Computed values

formula & symmetry & system & method & remark & result & experiment \\
\hline
Al$_{4}$In$_{3}$P$_{7}$ & R3m & - & r2SCAN & - & lowest zone-centre optic mode frequency (negative when imaginary) 39.00 1/cm; ⟨ε$_{∞}$⟩ 8.153; directionally averaged long-wavelength refractive index 2.855 & - \\
AuTiZr$_{2}$ & P4/mmm & - & LDA & - & average volume per atom 18.8 Å3/atom & - \\
ZnTe & F-43m & +1.6% uniaxial strain along [111], other dimensions held & r2SCAN & - & lowest zone-centre optic mode frequency (negative when imaginary) 168.8 1/cm; ⟨ε$_{∞}$⟩ 7.880; directionally averaged long-wavelength refractive index 2.807 & unstrained ZnTe (zincblende, F-43m): electronic permittivity = 7.3, refractive index = 2.8 (at 1030 nm) \\
InAl$_{2}$P$_{3}$ & P3m1 & - & HSE06 & - & calculated min. direct gap 2.753 eV & - \\
InHgI & F$\bar{4}$3m & - & PBEsol & - & formation enthalpy -0.29 eV atom⁻¹ & - \\
RbMgAsBr3Cl3 & P1 & - & HSE06 & - & theoretical density 2.986 g/cm3; mean nearest-neighbour distance 2.620 Å; unit cell dimension a 6.698 Å; unit-cell parameter b 6.713 Å; cell parameter along the c axis 7.565 Å; Cl–neighbour distance averaged over the 2 closest atoms 2.513 Å & - \\
ordered Cd$_{0.6}$Zn$_{0.4}$S$_{0.2}$Te$_{0.8}$ & Cm & - & Stillinger-Weber (force field) & - & average volume per atom 29.7 Å3/atom & - \\
ordered Zn$_{0.5}$Cd$_{0.5}$P$_{2}$ & Pc & shear strain of +3% between the [010] and [001] directions & r2SCAN & without LO-TO splitting & highest-frequency Γ mode without LO–TO splitting 469 1/cm & - \\
CdPb$_{3}$Se$_{4}$ & C2/m & - & LDA & - & average volume per atom 25.8 Å3/atom & - \\
Ga$_{2}$Sr$_{2}$Si$_{2}$PN$_{5}$ & P1 & lattice fixed to that of Sr$_{2}$Al$_{2}$Si$_{2}$PN$_{5}$ & HSE06 & - & calculated band gap 3.67 eV & - \\
Mo$_{5}$HfGe$_{2}$ & P$\bar{4}$m2 & - & HSE06 & - & lowest zone-centre optic mode frequency (negative when imaginary) 135.6 1/cm & - \\
ordered In$_{0.5}$Ga$_{0.5}$As$_{0.5}$Sb$_{0.5}$ & Pmm2 & -3% axial strain in the [100] direction & PBEsol & - & average volume per atom 28.0 Å3/atom & - \\
Ge2C3 & R3m & - & PBEsol & - & average volume per atom 10.8 Å3/atom & - \\
Cd$_{3}$GeN & Pm$\bar{3}$m & lattice fixed to that of Mg$_{3}$GeN & AM05 & - & electronic DOS in a window of about ±0.2 eV centered on the Fermi energy 0.397 states/eV per atom & - \\
SrAg2GaGe & I4mm & - & vdW-DF-cx & - & formation enthalpy -0.39 eV atom⁻¹ & - \\
selenium(VI) oxide & Pnna & - & PET-OMAD-S+D3(BJ) (machine-learned potential) & - & average volume per atom 10.3 Å3/atom & SeO3 (P-421c): volume = 15.32 Å³/atom (diffraction) \\
Ti$_{2}$Ge & I4/mmm & - & HSE06 & - & calculated band gap 0.00 eV & - \\
wurtzite GaN & P63mc & +1.2% uniaxial strain along [11-20] & vdW-DF-C09 & - & calculated band gap 1.83 eV & unstrained GaN (P63mc): band gap = 3.44 eV (direct) \\
PdMoTi$_{2}$ & Fm$\bar{3}$m & - & r2SCAN & without LO-TO splitting & highest-frequency Γ mode without LO–TO splitting 262 1/cm & - \\
Y3InN & Pm-3m & +2.25% biaxial strain in the (001) plane, other dimensions held & HSE06 & - & electronic DOS in a window of about ±0.2 eV centered on the Fermi energy 0.374 states/eV per atom; elastic strain energy 15.07 meV/atom; mean in-plane stress σ$_{∥}$ (positive = tensile) 4.573 GPa & - \\
MgRbSbCl$_{6}$ & P312 & - & PET-OMat-S (machine-learned potential) & without LO-TO splitting & highest-frequency Γ mode without LO–TO splitting 281 1/cm & - \\
rock-salt sodium fluoride & Fm$\bar{3}$m & (111) in-plane biaxial strain of -3% & PBEsol & doubtful; without LO-TO splitting & highest-frequency Γ mode without LO–TO splitting 278 1/cm & unstrained NaF (Fm-3m): highest zone-centre phonon = 250.5 cm⁻¹ \\
CaNiBN & P4/nmm & - & PET-OMAD-S (machine-learned potential) & - & elastic stiffness c44 69.02 GPa; Poisson's ratio (Voigt–Reuss–Hill average) 0.251; isotropic aggregate V$_{P}$ 7.414 km s⁻¹; shear sound speed (polycrystalline) 4.274 km s⁻¹; Debye temperature (elastic) 626.9 K & - \\
niobium monoarsenide & I4$_{1}$md & (100) biaxial strain, ε$_{∥}$ = +2.4%, ε$_{⊥}$ = 0 & HISS+SOC & - & elastic strain energy 24.92 meV/atom; mean in-plane stress σ$_{∥}$ (positive = tensile) 9.149 GPa & - \\
diantimony tritelluride & Fdd2 & - & SevenNet-0 (machine-learned potential) & - & lowest zone-centre optic mode frequency (negative when imaginary) 11.75 1/cm & - \\
MgScIrCu & F-43m & - & PBEsol & - & lowest zone-centre optic mode frequency (negative when imaginary) 112.5 1/cm; EPC constant λ 0.353; electron mean free path at 300 K 7.631 nm & - \\
PdSrP & P$\bar{6}$m2 & - & PBEsol & - & electron-phonon resistivity at 300 K 22.0 μΩ-cm & - \\
VZr$_{3}$P$_{4}$ & P3m1 & - & PBEsol & - & lowest zone-centre optic mode frequency (negative when imaginary) 116.5 1/cm & - \\
Al$_{2}$W$_{3}$TaTi$_{4}$ & P4mm & - & PBEsol & without LO-TO splitting & highest-frequency Γ mode without LO–TO splitting 320 1/cm & - \\
elpasolite ScKCs$_{2}$Cl$_{6}$ & - & - & PBEsol & - & calculated min. direct gap 4.097 eV & - \\
NiYSi & P$\bar{6}$m2 & - & SevenNet-l3i5 (machine-learned potential) & doubtful: it relaxed to a cell whose proportions differ from the given one's by over 8% & bulk modulus 100 GPa & - \\
Zn$_{3}$Au$_{2}$CuPd$_{6}$ & Cmmm & - & r2SCAN & - & electronic DOS in a window of about ±0.4 eV centered on the Fermi energy 0.255 states/eV per atom & - \\